GGA-PBEsol predicts that Ru₅NiCu₄ [P3m1, no. 156] (remark: doubtful) has a maximum spin magnetic moment on a single atom of 0.242 μ_B.
GGA-PBEsol gives CaTl₂Bi₂ [I4/mmm, no. 139] an electronic DOS in a window of about ±0.2 eV centered on the Fermi energy of 0.508 states/eV per atom and an energy relative to the P63/mmc phase of -50.91 meV atom⁻¹.
TM gives BaSrNiVO6 [F-43m] a cell volume per atom of 11.7 A^3/atom.
r2SCAN+D3(BJ) predicts that MgZn₈ [I4/mmm, no. 139] has an electronic DOS in a window of about ±0.2 eV centered on the Fermi energy of 0.277 states/eV per atom.
GGA-PBEsol predicts that LaFeO₃ [Imma, no. 74] (+1.6% biaxial strain in the (001) plane, other dimensions held) has a magnetic moment per atom of 0.60 μ_B/atom. As measured, unstrained LaFeO3 (orthorhombic perovskite, Pnma) has a saturation moment per atom of 0.0088 μB (single crystal, in a saturating field, weak ferromagnetic moment of canted antiferromagnet).
BEEF-vdW predicts that MnFeCo₄Ga₂ [R3̄m, no. 166] (R-3m order with 50% unlike pairs) (remark: doubtful: it includes the strain energy of another functional's geometry) has a formation energy of -0.19 eV/atom.
r²SCAN gives PdSe₂ [Pa3̄, no. 205] a cell volume per atom of 20.2 A^3/atom. In experiments on PdSe2 (Pbca), the volume is 21.20 Å³/atom (diffraction).
mBEEF gives Co2CuAl [P4/mmm] (remark: doubtful) a cell volume per atom of 11.3 A^3/atom.
MACE-MPA-0 (machine-learned potential) predicts that Ni8As2P [C2/m] (+1.6% biaxial strain in the (001) plane) has a total energy per atom referenced to zero strain of 3.679 meV atom⁻¹ and a ⟨σ_∥⟩ (tension positive) of 2.966 GPa.
r2SCAN+D3(BJ) gives ZrTaSn₂S₈ [P2/m, no. 10] (+2.4% biaxial strain in the (100) plane) an electronic DOS in a window of about ±0.4 eV centered on the Fermi energy of 0.206 states/eV per atom, a total energy per atom referenced to zero strain of 5.707 meV atom⁻¹ and a ⟨σ_∥⟩ (tension positive) of 1.639 GPa.
r²SCAN gives Hf₂Au₂Al₃Ga [Fmmm, no. 69] a cell volume per atom of 17.0 A^3/atom.
HSE gives Ba₂AgPd₃Al₄ [P4̄m2, no. 115] (remark: doubtful: it includes the strain energy of another functional's geometry) a formation energy of -0.62 eV/atom.
r²SCAN predicts that Ca6W2N6O [R-3] (at 6 GPa) has an absorption edge at α = 10 μm⁻¹ of 1.956 eV, a reflectivity R(λ = 589 nm) of 26.77 %, a refractive index n (λ = 589 nm) of 2.977, a k at 589 nm of 0.667, a refractive index n (λ = 193 nm) of 1.923 and a k at 193 nm of 1.449.
LAK predicts that Ag₂MnSeO₆ [R3, no. 146] has a magnetic moment per atom of 0.30 μ_B/atom.
BEEF-vdW predicts that TaPbSe₂ [P6₃/mmc, no. 194] has a calculated band gap E_g of 0.00 eV. Experiment gives TaPbSe2 (P-6m2) a band gap of 0 eV (a metal, no gap).
GGA-PBEsol predicts that CsRbH₂Cl₄ [I422, no. 97] (at 0.5 GPa) has a hole effective mass m_h* harmonically averaged over directions of 1.246 mₑ.
GGA-PBEsol predicts that Ti₃MoSi₄ [Pm, no. 6] (-1.5% biaxial strain in the (001) plane) has an electronic DOS in a window of about ±0.2 eV centered on the Fermi energy of 0.567 states/eV per atom, a total energy per atom referenced to zero strain of 6.511 meV atom⁻¹ and a ⟨σ_∥⟩ (tension positive) of -4.718 GPa.
r2SCAN+rVV10 predicts that Nb₂CoCu [I4/mmm, no. 139] (+3% uniaxial strain along [110]) has an electronic DOS in a window of about ±0.2 eV centered on the Fermi energy of 0.925 states/eV per atom, a total energy per atom referenced to zero strain of 9.116 meV atom⁻¹ and a uniaxial stress (+ tensile, − compressive) of 6.301 GPa.
GGA-PBEsol gives PaRu₂In [Fm3̄m, no. 225] (+1.6% biaxial strain in the (001) plane, other dimensions held) (remark: without LO-TO splitting) a highest-frequency Γ mode without LO–TO splitting of 156 1/cm.
GGA-PBEsol gives Fe₅Ga₇ [I4mm, no. 107] a cell volume per atom of 14.6 A^3/atom.
rev-vdW-DF2 predicts that HfSTe [Aem2, no. 39] has a cell volume per atom of 26.6 A^3/atom.
HSE06+D3 predicts that C2H6Cd [P21/c] has an effective mass of electrons of 0.86 mₑ.
r2SCAN+rVV10 predicts that ZrWSe₂Te₂ [P3̄m1, no. 164] has an electronic DOS in a window of about ±0.2 eV centered on the Fermi energy of 0.440 states/eV per atom.
r²SCAN gives WMnFeGa [P4₂22, no. 93] a cell volume per atom of 12.5 A^3/atom.